compound & symmetry & case & observed & method & remark & calculated electronic band gap [eV] \\
\hline
natrotantite (Na₂Ta₄O₁₁) & - & - & band gap = 4.1 eV (powder, UV-vis diffuse reflectance) & HSE06 & - & 4.98 \\
ordered AlSe₀.₅S₀.₅ & #187 & - & - & GW (G₀W₀@PBE) & - & 2.19 \\
LiHTa2O6 & R3 & - & - & optB88-vdW & - & 3.27 \\
Cu2NF & P-4m2 & at 10 GPa & - & r2SCAN & - & 0.00 \\
HfSiO₄ & #65 & (001) plane strained biaxially by +1.2% & unstrained HfSiO4 (amorphous): band gap = 6.0 eV & GW (G₀W₀@PBE) & - & 3.59 \\
ordered Mg₀.₅Zn₀.₅O & #31 & (001) plane strained biaxially by -2% & Mg0.5Zn0.5O (alloy, P63mc): band gap = 4.5 eV (film) & HSE06@PBE & - & 3.64 \\
ordered GaP₀.₂Sb₀.₈ & #44 & - & - & revPBE & - & 0.00 \\
lithium tin oxide (Li₂Sn₂O₅) & #37 & - & - & HSE06@PBE & - & 3.55 \\
Sc3AlN4 & Cmmm & -1.6% biaxial strain in the (001) plane & - & HSEsol & - & 1.07 \\
bismuth selenide (Bi₃Se₄) & #166 & under uniaxial strain of +1.6% in the [11̄00] direction & - & r2SCAN+rVV10 & - & 0.00 \\
ordered Cs₀.₅Na₀.₅HO & #6 & - & - & PBEsol & - & 2.53 \\
ordered Ga₀.₇₅Al₀.₂₅As & #156 & (0001) plane strained biaxially by +1% & Ga0.75Al0.25As (alloy, F-43m): band gap = 1.81 eV (film, 300 K, direct, reflectivity) & PBE0@PBE & - & 1.94 \\
ordered Si₀.₂₅Ge₀.₇₅O₂ & #71 & -3% biaxial strain in (001), no Poisson relaxation & - & PBE & - & 2.79 \\
ordered In₀.₅Al₀.₅N & #156 & under uniaxial strain of +1% in the [0001] direction & In0.5Al0.5N (alloy, wurtzite, P63mc): optical gap = 2.56 eV (film, sputtered on sapphire, degenerate n-type 10^20-10^21 cm-3, Burstein-Moss shifted) & PBE0 & - & 2.68 \\
Si₃ZrO₈ & #65 & - & - & HSE06@PBE & - & 3.35 \\
Sn₂OF₂ & #12 & (001) plane strained biaxially by +0.5% & - & HSE06@PBE & doubtful: the k-points may have missed a band edge, or a crossing of bands & 3.27 \\